DFT (PBE) gives the (10-10) surface plane of melonite (nickel ditelluride) (6.7-Å-thick slab) an E_vac − E_F of 4.91 eV. In experiments on NiTe2 (P-3m1), the work function is 4.5 eV (single crystal, (0001) face, 300 K, low-energy cutoff in two-photon photoemission).

HSE06+D3(BJ) predicts that copper(II) selenate [Cmcm] has a magnetic moment of 0.17 μB/atom.

PET-OMat-S (machine-learned potential) gives Li2AgCl3 [Immm] an atomic volume of 19.1 Å³/atom.

DFT (PBEsol) predicts that Fe substituting for Co in HfCo2 [Fd-3m] (1 in 16) has an a of 6.765 Å, an average distance from the dopant site to its 6 nearest neighbors of 2.378 Å and a change in average atomic volume of 0.335 %.

DFT (PBEsol) gives an ultrathin sheet of hafnium disulphide a CBM depth below vacuum of 5.21 eV.

MS2 gives ordered Sn0.2Ge0.4Si0.4 [Cm] (remark: doubtful: it includes the strain energy of another functional's geometry) an enthalpy of formation of 0.09 eV atom⁻¹.

PBEsol+D3 predicts that Te at the Se position in ordered InSe0.5S0.5 [R3m] (1-in-7 replacement) (remark: doubtful: it includes the strain energy of another functional's geometry) has an energy of substitution of 0.59 eV.

PET-OMat-S (machine-learned potential) predicts that the (100) surface plane of ordered In0.5Al0.5N [Pna2_1] (5.7-Å-thick slab) has a γ_surf of 1.46 J m⁻².

DFT (PBEsol) gives YInAlN3 [P3m1] a computed energy gap of 1.52 eV.

hybrid DFT (HSE06) gives a neutral Se-on-S antisite (site 1 of 5) in Mo4S5Se3 [Pm] (24-atom cell) a computed largest energy gap near the Fermi level of 1.174 eV and a computed gap between the highest occupied and lowest unoccupied levels of 1.174 eV.

DFT (r2SCAN) predicts that Zn at the Al position in CaLaAlO4 [I4mm] (1-in-5 replacement) has an energy of substitution of 6.65 eV.

DFT (PBE) predicts that ordered LiTa0.5Nb0.5O3 [R3] has an orientationally averaged effective hole mass (harmonic average) of 1.937 m₀.